Simulation summary

Crystal; Space group; lab value; Method; Result
pseudobrookite Sc2TiO5; -; -; DFT-r2SCAN; "hole effective mass along c 0.93 mₑ; hole mass along the b-axis 2.2 mₑ; a-axis hole effective mass 2.9 mₑ"
Mn9Te8; P1; -; r2SCAN+rVV10; "electron effective mass along a direction 3° from [001] 0.47 mₑ; electron effective mass at 20° from [1−10] 4.1 mₑ; electron effective mass at 23° from the normal to the bc plane 4.6 mₑ"
MnPt5Sb; No. 123; -; DFT-r2SCAN; mean ε2 over 800–2500 nm (interband only, no Drude term) 41
Ba2InGe3; No. 8; -; DFT-r2SCAN; "mean Ba Bader volume 29.3 Å^3; mean In Bader volume 31.0 Å^3; mean Ge Bader volume 29.8 Å^3"
(SOF3)(AsF6); No. 62; volume 14.15 Å³/atom (diffraction); r2SCAN+rVV10; V/N 13.2 Å3/atom
MgHg3Se4; I-42m; -; r2SCAN+rVV10; "modulus of rigidity 13.4 GPa; E 37.1 GPa; Poisson's ratio 0.38; calculated density 6.93 g cm⁻³; K 52.2 GPa; universal anisotropy 1.4"
Rb2LaNpTe4; P2/m; -; r2SCAN+rVV10; "electron DOS effective mass 1.2 mₑ; effective conduction band density of states (300 K) 3.3e+19 per cm³; energy separation to the next conduction band of the same spin 0.01 eV; effective mass of holes 3.1 mₑ; valence-band density-of-states effective mass 2.2 mₑ; valence-band effective DOS at 300 K 8.2e+19 per cm³"
SnNb3S6; No. 182; -; DFT-r2SCAN; "Drude plasma frequency 2.25 eV; rms electron group velocity at EF 3.78 ×10⁵ m/s; resistivity–mean free path product (ρλ) 37.1 ×10⁻¹⁶ Ω m²; minimum plasma frequency 0.70 eV; maximum plasma frequency 2.72 eV; resistivity–mean free path product along the best axis 25.7 ×10⁻¹⁶ Ω m²"
KRaYB6O12; R3; -; DFT-r2SCAN; calculated band gap Eg 5.76 eV
BaCr10S16; P-1; -; DFT-r2SCAN; "nearest-neighbour bond length d(Cr–S) 2.35 Å; nearest-neighbour bond length d(Ba–S) 3.30 Å"
BiCdO3; No. 146; -; r2SCAN + spin-orbit coupling; r2SCAN band gap with spin-orbit coupling 1.14 eV
EuCoN3; No. 12; -; DFT-r2SCAN; formation energy per atom -0.46 eV atom⁻¹
Pr4O4(AsO4)Br; No. 84; -; DFT-r2SCAN; energy offset between the first and second valence bands 0.00 eV
NdPSe4; No. 2; -; r2SCAN+rVV10; V/N 28.1 Å3/atom
C3H5CuN4S; P21/c; -; r2SCAN+rVV10; "mean Cu Bader volume 13.7 Å^3; mean C Bader volume 8.6 Å^3; mean N Bader volume 11.6 Å^3; mean H Bader volume 6.5 Å^3; mean S Bader volume 23.0 Å^3"
C8H22CeCl3O3; No. 2; -; r2SCAN+rVV10; "electron DOS effective mass 17 mₑ; effective conduction band density of states (300 K) 1.8e+21 per cm³; energy separation to the next conduction band of the same spin 0.00 eV; opposite-spin CB edge relative to the overall CB minimum 0.82 eV; valence-band density-of-states effective mass 13 mₑ; valence-band effective DOS at 300 K 1.1e+21 per cm³"
chlorobenzoic acid; No. 4; -; r2SCAN+rVV10; "mean C Bader volume 9.4 Å^3; mean H Bader volume 5.1 Å^3; mean O Bader volume 17.3 Å^3; mean Cl Bader volume 28.4 Å^3"
NaLi3GeO4; No. 88; -; DFT-r2SCAN; formation energy per atom -2.08 eV atom⁻¹
C10H18CuN2O8; No. 14; -; r2SCAN+rVV10; hole mass along the b-axis 4.6 mₑ
Hg3HfO2F6; R-3m; -; r2SCAN+rVV10; "first-order pressure coefficient of the electronic gap 21.8 meV/GPa; calculated ∂Eg/∂(ln V) -1.42 eV; calculated slope of the minimum direct gap vs. ln(V/V0) -1.52 eV; K 65.2 GPa"
In2V2O7; No. 227; -; r2SCAN+U; V atomic magnetic moment μ(V) 0.82 μB
TiVMn2; No. 123; -; DFT-r2SCAN; "interband contribution to ε2 at 0.5 eV 52; interband contribution to ε2 at 0.75 eV 55; interband contribution to ε2 at 1 eV 38; interband contribution to ε2 at 1.25 eV 26; interband contribution to ε2 at 1.5 eV 25; interband contribution to ε2 at 2 eV 19"
TlSiF5; No. 44; -; DFT-r2SCAN; "nearest-neighbour bond length d(Si–F) 1.61 Å; nearest-neighbour bond length d(Tl–F) 2.79 Å"
Pd5AuP; No. 123; -; DFT-r2SCAN; "Re εr at 633 nm wavelength -4.7; imaginary part of the dielectric constant at a wavelength of 633 nm 18"